Simulation summary

crystal	space group	system	theory	remark	result	measured
CsCl-type LaMg	-	uniaxial [001] strain of -1%	PBE	-	density of states within about 0.2 eV of the Fermi level 0.984 states/eV per atom; mean Fermi velocity 3.682 10⁵ m/s; energy relative to the unstrained cell 0.256 meV/atom; uniaxial stress, positive in tension -0.281 GPa	-
InNa2	I4/mcm, No. 140	-	PBEsol	doubtful	density of states within about 0.2 eV of the Fermi level 0.403 states/eV per atom	-
B1 LaTe	-	-	LDA	-	density of states within about 0.2 eV of the Fermi level 0.555 states/eV per atom; mean Fermi velocity 8.505 10⁵ m/s; shear modulus (Hill average) 24.57 GPa; Young's modulus (Hill average) 65.70 GPa; elastic constant C11 175.2 GPa; elastic constant C12 13.17 GPa	-
hexagonal close-packed Na	-	-	PBEsol	-	density of states within about 0.2 eV of the Fermi level 0.465 states/eV per atom; mean Fermi velocity 10.62 10⁵ m/s; shear modulus (Hill average) 2.51 GPa; Young's modulus (Hill average) 6.78 GPa; elastic constant C11 12.01 GPa; elastic constant C12 8.74 GPa	Na (Im-3m): shear modulus = 2.1 GPa (Voigt-Reuss-Hill average of measured elastic constants); Na (bcc, Im-3m): Young's modulus = 6.8 GPa
Ba2N	R-3m, No. 166	under biaxial strain of -1.2% in the (0001) plane	r2SCAN	-	density of states within about 0.2 eV of the Fermi level 0.539 states/eV per atom; mean Fermi velocity 3.065 10⁵ m/s; Drude plasma energy (mean over directions) 2.158 eV; Drude plasma energy (in the basal plane) 2.599 eV; Drude plasma energy (along c) 0.679 eV; resistivity times mean free path, ρλ (mean over directions) 35.61 10⁻¹⁶ Ω m²	-
VTaN2	Pmm2, No. 25	-	r2SCAN	-	density of states within about 0.2 eV of the Fermi level 0.070 states/eV per atom	-
SrPd2Si2	I4/mmm	-	PBEsol	-	density of states within about 0.2 eV of the Fermi level 0.561 states/eV per atom; shear modulus (Hill average) 47.36 GPa; Young's modulus (Hill average) 123.1 GPa; elastic constant C11 167.1 GPa; elastic constant C12 58.99 GPa; elastic constant C13 79.74 GPa	-
LiPt5	P6/mmm	-	revPBE	-	density of states within about 0.2 eV of the Fermi level 0.734 states/eV per atom	-
Ga2Ti	P6/mmm, No. 191	-	WC	-	density of states within about 0.2 eV of the Fermi level 0.933 states/eV per atom; mean Fermi velocity 2.615 10⁵ m/s; largest spin moment on one atom 0.000 μB	-
Al3Ag	I4/mmm, No. 139	-	AM05	-	density of states within about 0.2 eV of the Fermi level 0.336 states/eV per atom; mean Fermi velocity 13.25 10⁵ m/s	-
Sc2Ni3S2	R-3m, No. 166	-	LDA	-	density of states within about 0.2 eV of the Fermi level 0.451 states/eV per atom	-
2H-Ag	-	initial structure: hcp	MS2	-	density of states within about 0.2 eV of the Fermi level 0.290 states/eV per atom; mean Fermi velocity 12.82 10⁵ m/s	-
cubic SnMg2	-	-	LAK	-	density of states within about 0.2 eV of the Fermi level 0.062 states/eV per atom	-
B1 ScAs	-	-	PBE	-	density of states within about 0.2 eV of the Fermi level 0.134 states/eV per atom	-
Ta3Sb	Pm-3n, No. 223	-	PBE	-	density of states within about 0.2 eV of the Fermi level 0.369 states/eV per atom	-
TaN	P6_3/mmc, No. 194	-	PBEsol	-	density of states within about 0.2 eV of the Fermi level 0.252 states/eV per atom; Drude plasma energy (mean over directions) 4.851 eV; Drude plasma energy (in the basal plane) 5.021 eV; Drude plasma energy (along c) 4.490 eV; resistivity times mean free path, ρλ (mean over directions) 15.43 10⁻¹⁶ Ω m²; resistivity times mean free path, ρλ (in the basal plane) 14.94 10⁻¹⁶ Ω m²	-
Nb2BAs	P63/mmc	-	PBE	-	density of states within about 0.2 eV of the Fermi level 0.300 states/eV per atom	-
D022 VNi3	I4/mmm	-	LDA	-	density of states within about 0.2 eV of the Fermi level 0.634 states/eV per atom; mean Fermi velocity 2.851 10⁵ m/s	-
NbTaV2C4	P4/mmm, No. 123	-	r2SCAN	-	density of states within about 0.2 eV of the Fermi level 0.494 states/eV per atom; shear modulus (Hill average) 216.8 GPa; Young's modulus (Hill average) 528.9 GPa; elastic constant C11 602.8 GPa; elastic constant C12 202.1 GPa; elastic constant C13 138.0 GPa	-
alpha-Zr	P6_3/mmc, No. 194	-	PBE	-	density of states within about 0.2 eV of the Fermi level 1.015 states/eV per atom; mean Fermi velocity 3.315 10⁵ m/s; shear modulus (Hill average) 33.82 GPa; Young's modulus (Hill average) 90.63 GPa; elastic constant C11 142.7 GPa; elastic constant C12 67.63 GPa	shear modulus = 36.4 GPa (single crystal, Hill average of measured single-crystal constants), Young's modulus = 95 GPa (293 K), C11 = 143.4 GPa (single crystal, ultrasonic), C12 = 72.8 GPa (hcp, single crystal, 298 K)
ZrWN	P4/nmm	-	PBEsol	-	density of states within about 0.2 eV of the Fermi level 0.872 states/eV per atom; Drude plasma energy (mean over directions) 4.105 eV; Drude plasma energy (in the basal plane) 4.506 eV; Drude plasma energy (along c) 3.154 eV; resistivity times mean free path, ρλ (mean over directions) 9.844 10⁻¹⁶ Ω m²; resistivity times mean free path, ρλ (in the basal plane) 8.481 10⁻¹⁶ Ω m²	-
NiCoGe2	P4/mmm, No. 123	-	LDA	-	density of states within about 0.2 eV of the Fermi level 0.733 states/eV per atom; mean Fermi velocity 3.733 10⁵ m/s; spin polarisation near the Fermi level -17.61 %; largest spin moment on one atom 0.169 μB	-
NaHg2	P6/mmm	-	LAK	-	density of states within about 0.2 eV of the Fermi level 0.306 states/eV per atom; mean Fermi velocity 9.940 10⁵ m/s	-
AuIn2	Fm-3m	at 8 GPa	WC+SOC	-	density of states within about 0.2 eV of the Fermi level 0.298 states/eV per atom; mean Fermi velocity 11.83 10⁵ m/s	-